Calculated properties

BeGeAs2 (space group I-42d)
functional: DFT-PBEsol
remark: without LO-TO splitting
highest zone-center phonon: 550 cm⁻¹

NbNi4Ga (space group C2/m), -1% (010) biaxial strain
functional: DFT (LDA)
density of states within about 0.2 eV of the Fermi level: 0.632 states/eV per atom

WP (tungsten monophosphide) (space group P-6m2)
functional: optB88-vdW
volume: 14.8 Å³ per atom
experiment: WP (Pnma): volume = 14.39 Å³/atom (diffraction)

Zn3InAlSe5S (space group R3)
functional: PET-OMat-S (machine-learned potential)
elastic constant C44: 20.33 GPa
highest zone-centre vibration of the computed cell: 344.9 cm⁻¹
energy of mixing from Zn3InAlSe6 and Zn3InAlS6 in the R3 structure: 5.234 meV/atom
Poisson's ratio (Hill average): 0.263
longitudinal speed of sound in a polycrystal: 3.857 km/s
transverse speed of sound in a polycrystal: 2.188 km/s

Cd6SeTe5 (space group R3)
functional: DFT-PBEsol
theoretical band gap: 0.57 eV

ZnIn2SnO6 (space group R3)
functional: r2SCAN+rVV10
volume: 11.9 Å³ per atom

white elemental phosphorus (space group P-1), P = 1.5 GPa
functional: PET-MAD-S 1.6+D3(BJ) (machine-learned potential)
volume: 23.1 Å³ per atom
experiment: P (P-1) at ambient pressure: volume = 26.47 Å³/atom (158 K, diffraction)

α-zinc diphosphide, -1.5% strain applied along the [001] axis
functional: DFT-PBEsol
lowest optical phonon at the zone centre (negative if imaginary): 57.61 cm⁻¹
mean electronic relative permittivity: 10.34
long-wavelength refractive index (mean over directions): 3.216
experiment: unstrained ZnP2 (P41212): refractive index = 3.28 (single crystal, at 632.8 nm, in the basal plane, 293 K)

VRuIr6 (space group P4/mmm)
functional: DFT-r2SCAN
density of states within about 0.2 eV of the Fermi level: 0.822 states/eV per atom

ordered Cd0.25Hg0.75Se (space group R3m), P = 0.5 GPa
functional: DFT (LDA)
remark: without LO-TO splitting
highest zone-center phonon: 195 cm⁻¹

BaCo2SbAs (space group I4mm)
functional: DFT-PBEsol
elastic constant C33: 88.96 GPa
elastic constant C44: 48.97 GPa
Poisson's ratio (Hill average): 0.284
longitudinal speed of sound in a polycrystal: 4.105 km/s
transverse speed of sound in a polycrystal: 2.255 km/s
elastic Debye temperature: 273.8 K

Bi2MoO6 (space group I-42m)
functional: DFT-HSE06
volume: 15.6 Å³ per atom
experiment: Bi2MoO6 (Pca21): volume = 13.64 Å³/atom (diffraction)